Compound & Space group & Case & Theory & Remark & Computed band gap [eV] & experiment \\
\hline
rock salt CaTe & Fm$\bar{3}$m, cubic & (110) plane strained biaxially by +1.5% & rSCAN & - & 1.91 & unstrained CaTe (Fm-3m): optical gap 4.1 eV \\
GaAlAsSb & Pmm2 & -2.4% biaxial strain in the (001) plane & DFT-HSE06 & - & 0.79 & - \\
GaAu$_2$Cu$_9$ & P$\bar{3}$m1, trigonal & - & optPBE-vdW & - & 0.00 & - \\
CsNaAg2Se2 & P-3m1 & - & M05-2X & - & 3.63 & - \\
B2CO & I-42d & at 2.5 GPa & AM05 & - & 2.79 & - \\
orthorhombic PtSi & Pnma & -1% uniaxial strain along [001] & DFT-HSE06 & - & 0.00 & unstrained PtSi (B31, Pnma): band gap 0 eV (a metal, no gap) \\
WMo$_3$SSe$_7$ & P3m1, trigonal & at 1.5 gigapascals & SCAN & - & 0.66 & - \\
ScNbO$_4$ & F$\bar{4}$3m, cubic & - & DFT-r2SCAN & - & 4.93 & ScNbO4 (monoclinic wolframite-type, P2/c): band gap 4.8 eV (powder, UV-vis diffuse reflectance) \\
GaAl2P2Sb & I-4m2 & at 2 GPa & DFT-HSE06 & - & 1.57 & - \\
BaSr$_2$CaSe$_4$ & P2/m, monoclinic & - & r2SCAN0 & - & 3.90 & - \\
AuSn & P$\bar{6}$m2, hexagonal & - & DFT-HSE06 & - & 0.00 & AuSn (B8_1, P63/mmc): band gap 0 eV (a metal, no gap) \\
Ba2IrZnN & P4/mmm & +2% uniaxial strain along [110], other dimensions held & HISS & - & 0.00 & - \\
PbTiO$_3$ & P2$_1$/m, monoclinic & (100) plane strained biaxially by -3% & DFT-r2SCAN & - & 3.19 & - \\
LaPdSi & P$\bar{6}$m2, hexagonal & +1.2% strain applied along the [1$\bar{1}$00] axis & HISS+SOC & - & 0.00 & - \\
PtN$_2$O$_2$ & R$\bar{3}$m, rhombohedral & (0001) plane strained biaxially by +4.5% & rev-vdW-DF2 & - & 1.08 & - \\
wurtzite CdS & P63mc & -1.5% uniaxial strain along [1-100] & HISS+SOC & - & 2.65 & unstrained CdS (P63mc): band gap 2.42 eV \\
Cd$_3$Zn$_3$Se$_5$Te & P3m1, trigonal & - & TASK & - & 1.82 & - \\
Ag$_2$ZnPbSe$_4$ & I$\bar{4}$, tetragonal & at the lattice parameters of Ag$_2$ZnPbS$_4$ & DFT-HSE06 & - & 0.43 & - \\
KRb3Pd2H4 & Amm2 & -2.4% uniaxial strain along [010] & DFT-HSE06 & - & 1.55 & - \\
Cd2Sn2S3Se & R3m & - & DFT (LDA) & - & 0.00 & - \\
CaNaSCl & R3m, rhombohedral & - & DD-PBE0 & - & 5.38 & - \\
Mg7In & Fm-3m & - & DFT-HSE06 & - & 0.00 & - \\
BaSrMg$_2$ & P4/mmm, tetragonal & - & DFT-HSE06 & - & 0.00 & - \\
AcSCl & F$\bar{4}$3m, cubic & (111) plane strained biaxially by +1% & DFT-HSE06 & - & 4.75 & - \\
MgZrCo & Cmcm & - & PBEsol+DMFT & - & 0.00 & - \\
ZrTi$_5$O$_6$ & P$\bar{6}$2m, hexagonal & - & AM05 & - & 0.00 & - \\
LiAgSe & F$\bar{4}$3m, cubic & at the lattice parameters of LiAgTe & SCAN0 & - & 1.47 & - \\
HfS & I41md & - & BEEF-vdW & doubtful: the gap is so narrow that the bands may be crossed or inverted & 0.10 & - \\
AgBC$_4$N$_4$ & P$\bar{4}$3m, cubic & -2% strain applied along the [001] axis & DFT (LDA) & - & 4.21 & - \\
Zn$_2$CdHgS$_3$Se & Amm2, orthorhombic & (100) plane strained biaxially by +1.5% & DFT-r2SCAN & - & 0.83 & - \\
ε-FeSi & P213 & +2% biaxial strain in the (001) plane & mBJ & - & 0.31 & unstrained FeSi (P213): band gap 0.06 eV (electrical transport) \\
ScGaCO & R$\bar{3}$m, rhombohedral & - & DFT-HSE06 & - & 1.39 & - \\